Computed values

Ba2Ni2Pd2Sb3 (I-4m2, No. 119) by r2SCAN => C33 119.8 GPa, C44 26.57 GPa, Poisson's ratio (Voigt–Reuss–Hill average) 0.319, v_L (polycrystal) 3.886 km s⁻¹, S-wave velocity of the polycrystalline material 2.005 km s⁻¹, Θ_D (elastic) 230.1 K
SbScY (P4/nmm, No. 129) by r2SCAN => C33 156.8 GPa, C44 41.95 GPa, Poisson's ratio (Voigt–Reuss–Hill average) 0.244, v_L (polycrystal) 4.963 km s⁻¹, S-wave velocity of the polycrystalline material 2.886 km s⁻¹, Θ_D (elastic) 323.1 K
Au5NiSb (P4/mmm), on the lattice of Au5NiAs by r2SCAN => C33 194.4 GPa, C44 50.20 GPa, Poisson's ratio (Voigt–Reuss–Hill average) 0.406, v_L (polycrystal) 3.589 km s⁻¹
MgPt6Ta (P4/mmm, No. 123) by HSE06 => C33 320.4 GPa, C44 138.7 GPa, Poisson's ratio (Voigt–Reuss–Hill average) 0.313, v_L (polycrystal) 4.472 km s⁻¹, S-wave velocity of the polycrystalline material 2.332 km s⁻¹, Θ_D (elastic) 313.1 K
9R-zinc(II) sulfide by PBEsol => C33 148.0 GPa, C44 29.08 GPa, Poisson's ratio (Voigt–Reuss–Hill average) 0.310, v_L (polycrystal) 5.438 km s⁻¹, S-wave velocity of the polycrystalline material 2.855 km s⁻¹, Θ_D (elastic) 354.9 K [expt.: ZnS (F-43m): Poisson's ratio = 0.32 (295 K, Voigt-Reuss-Hill average of measured elastic constants), longitudinal speed of sound = 5.4 km/s (from the elastic moduli and density), transverse speed of sound = 2.78 km/s (from the shear modulus and density); ZnS (zincblende, F-43m): Debye temperature = 339 K (calorimetric, low-temperature limit)]
MgTe2Zr (P63/mmc, No. 194) by PBEsol => C33 117.8 GPa, C44 50.68 GPa, Poisson's ratio (Voigt–Reuss–Hill average) 0.280, v_L (polycrystal) 4.339 km s⁻¹, S-wave velocity of the polycrystalline material 2.401 km s⁻¹, Θ_D (elastic) 273.5 K
N2PbZr (R-3m, No. 166) by vdW-DF3-opt2 => C33 305.4 GPa, C44 77.42 GPa, Poisson's ratio (Voigt–Reuss–Hill average) 0.241, v_L (polycrystal) 5.536 km s⁻¹, S-wave velocity of the polycrystalline material 3.233 km s⁻¹, Θ_D (elastic) 435.3 K
CuTa2Sb3 (P-4m2) by PBEsol => C33 263.8 GPa, C44 85.93 GPa, Poisson's ratio (Voigt–Reuss–Hill average) 0.261, v_L (polycrystal) 4.679 km s⁻¹, S-wave velocity of the polycrystalline material 2.662 km s⁻¹, Θ_D (elastic) 328.8 K
Al3PdSr (I4mm, No. 107) by r2SCAN => C33 119.6 GPa, C44 43.41 GPa, Poisson's ratio (Voigt–Reuss–Hill average) 0.275, v_L (polycrystal) 5.362 km s⁻¹, S-wave velocity of the polycrystalline material 2.986 km s⁻¹, Θ_D (elastic) 359.4 K
O9Sr3Ta2Ti (P-3m1, No. 164) by HSE06 => C33 296.7 GPa, C44 117.3 GPa, Poisson's ratio (Voigt–Reuss–Hill average) 0.281, v_L (polycrystal) 6.712 km s⁻¹, S-wave velocity of the polycrystalline material 3.704 km s⁻¹, Θ_D (elastic) 527.0 K
As2S2Se (R-3m, No. 166) by rev-vdW-DF2 => C33 41.39 GPa, C44 23.92 GPa, Poisson's ratio (Voigt–Reuss–Hill average) 0.225
CGaMoV (P-3m1, No. 164) by PBEsol => C33 329.6 GPa, C44 152.0 GPa, Poisson's ratio (Voigt–Reuss–Hill average) 0.253, v_L (polycrystal) 6.717 km s⁻¹, S-wave velocity of the polycrystalline material 3.862 km s⁻¹, Θ_D (elastic) 553.8 K